LaFe2Si2N [Cmmm] by HSE06 (remark: not the ground state) => largest atomic spin magnetic moment 2.560 Bohr magnetons
CdCr2GeO6 [R3] by PBEsol+U => largest atomic spin magnetic moment 2.927 Bohr magnetons
RbNaNiO2 [C2/m, #12] by r2SCAN => largest atomic spin magnetic moment 1.380 Bohr magnetons
TlFeCl6 [R-3] by PBEsol+SOC => largest atomic spin magnetic moment 3.761 Bohr magnetons, largest orbital moment magnitude on any atom 0.036 Bohr magnetons
FeI3 [R-3] by rVV10 => largest atomic spin magnetic moment 0.938 Bohr magnetons
MnIn2S2Se2 [C2, #5], moments aligned in the same direction by PBEsol => largest atomic spin magnetic moment 4.149 Bohr magnetons
Cu3As2O8 [P-1, #2] by HSE06 (remark: not the ground state) => largest atomic spin magnetic moment 0.788 Bohr magnetons
zincblende MnTe, under biaxial strain of +1.5% in the (111) plane, other dimensions fixed by MS-PBEl => largest atomic spin magnetic moment 4.465 Bohr magnetons; vs experiment: unstrained MnTe (P63/mmc): ordered moment 4.62 μB (single crystal, for Mn, 2 K, single-crystal neutron diffraction)
Na3Mn2BiO6 [C2/m, #12], at 5 GPa by PBEsol => largest atomic spin magnetic moment 3.441 Bohr magnetons
MnSbS2Br [C2/m, #12], under biaxial strain of -3% in the (001) plane by r2SCAN+rVV10 => largest atomic spin magnetic moment 4.472 Bohr magnetons
SrV2MoO8 [C2/m, #12], under biaxial strain of -2.25% in the (010) plane, other dimensions fixed by HSE06 => largest atomic spin magnetic moment 1.499 Bohr magnetons
Pb2CoSbO6 [Fm-3m] by M06-SX => largest atomic spin magnetic moment 3.211 Bohr magnetons